Computed values

Experiment gives unstrained Si3N4 (amorphous) a band gap of 5.0 eV (approximate value). Calculations on beta-Si₃N₄ ((0001) plane strained biaxially by -2.4%) with RPBE yield a calculated band gap of 3.9 eV.
With HSE06@PBE, we obtain for Al₂Ga₂SiO₈ (space group No. 12) a calculated band gap of 5.0 eV.
With GFN1-xTB (tight binding), we obtain for Ge15Si (space group Pm) (at 3 GPa) a calculated band gap of 0.0 eV.
In the lab, Ag3PS4 (Pmn21) shows a band gap of 2.43 eV (powder, diffuse reflectance). With r2SCAN meta-GGA, we obtain for Ag₃PS₄ (space group No. 31) a calculated band gap of 1.5 eV.
Calculations on Al₄HfZrC₅ (space group No. 160) ((0001) plane strained biaxially by +1.5%) with r2SCAN meta-GGA yield a calculated band gap of 0.0 eV.
With HSE06 hybrid DFT, we obtain for Ta₂Mo₂Se₇Te (space group No. 6) a calculated band gap of 0.0 eV.
With LDA+U, we obtain for MoVP₂Br₂ (space group No. 187) (in the unit cell of MoVP₂Cl₂) a calculated band gap of 0.0 eV.
Calculations on ordered AlP₀.₅As₀.₅ (space group No. 160) with HSE06@PBE yield a calculated band gap of 2.1 eV.
As measured, unstrained ZnS (2H, P63mc) has a band gap of 3.91 eV (2 K, gap at Gamma). Calculations on hexagonal ZnS (uniaxial [11̄00] strain of -3%) with HSE06@PBE yield a calculated band gap of 3.1 eV.
With PBE+D3(BJ), we obtain for InGa₅As₆ (space group No. 156) a calculated band gap of 0.0 eV.
With DFT (PBE), we obtain for AgCuCl₂ (space group No. 160) (pressurized to 1.5 GPa) a calculated band gap of 0.4 eV.
Calculations on TaNb2C3 (space group R32) (+3% uniaxial strain along [0001], other dimensions held) with DFT (PBEsol) yield a calculated band gap of 0.0 eV.
With revPBE, we obtain for WMoSi (space group P3m1) a calculated band gap of 0.0 eV.
Experiment gives BaTiO3 (P4mm) a band gap of 3.2 eV (tetragonal, approximate). With GW (G0W0 from LDA), we obtain for tetragonal perovskite BaTiO₃ a calculated band gap of 3.4 eV.
Calculations on BaMg₂Sb₂ (space group No. 164) with GW (G0W0 from PBE) yield a calculated band gap of 1.4 eV.
With PBEsol0, we obtain for In₂GaAl₃P₆ (space group No. 156) (in the unit cell of In₂GaAl₃As₆) a calculated band gap of 2.0 eV.
With vdW-DF2, we obtain for Au4In7Sb (space group Amm2) a calculated band gap of 0.0 eV.
Experimentally, Mg0.5Zn0.5O (alloy) has a band gap of 4.5 eV (film). Calculations on ordered Mg₀.₅Zn₀.₅O (space group No. 156) ((0001) plane strained biaxially by +2%) with GW (G0W0 from PBE) yield a calculated band gap of 3.5 eV.
Experimentally, PbSnO3 (Fd-3m) has a band gap of 2.8 eV (powder, UV-vis diffuse reflectance). Calculations on cubic perovskite PbSnO₃ with GW (G0W0 from PBE) yield a calculated band gap of 2.2 eV.
Calculations on Mg₂PbSnS₄ (space group No. 65) with DFT-LDA yield a calculated band gap of 0.0 eV.
With PBE0@PBE, we obtain for MoSeTe (space group P-6m2) a calculated band gap of 1.7 eV.
With DFT (PBE), we obtain for CsTlOs₄O₁₂ (space group No. 119) a calculated band gap of 0.0 eV.
Calculations on hexagonal YAlO3 (space group P63/mmc) with PBE0@PBE yield a calculated band gap of 6.0 eV.
Calculations on NdGa (space group No. 63) with DFT (PBEsol) yield a calculated band gap of 0.0 eV.